First-principles data

crystal  symmetry  theory  atomic volume [A^3/atom]  measured
MnNi2Pd6  C2/m, monoclinic  r2SCAN  14.1  -
V4CrRu5  P4/mmm, tetragonal  r2SCAN  13.6  -
K2(H3PO4)(SeO4)  Pc, monoclinic  r2SCAN  13.3  -
Zr5In2Si2  Cmce, orthorhombic  r2SCAN  20.9  -
CuTiTe2  P21/m  r2SCAN  23.5  -
MgHf4Te8  R-3m, rhombohedral  r2SCAN+rVV10  29.5  -
CaAg2SiTe4  I-42m, tetragonal  r2SCAN+rVV10  32.3  -
La3InSe6  Cmc21  r2SCAN+rVV10  30.0  -
C6H6BrCuNO4  P21/c, monoclinic  r2SCAN+rVV10  10.9  volume = 11.38 Å³/atom (173 K, diffraction)
Mg30CoAlO32  P4/mmm, tetragonal  r2SCAN+U  9.3  -
Y2Cu4Ga3Ge  P-4m2, tetragonal  r2SCAN  16.8  -
CeRh3B  Pm-3m  r2SCAN  14.9  volume = 14.56 Å³/atom (diffraction)
C22H16Cd3N30S6  P-1  r2SCAN+rVV10  12.6  -
La2NiIr3P4  P-4m2, tetragonal  r2SCAN  16.9  -
C4H20Cl4CoN2O4  P-1, triclinic  r2SCAN+U+rVV10  9.6  volume = 9.86 Å³/atom (100 K, diffraction)
BiGaSe3  P21/m  r2SCAN+rVV10  29.9  -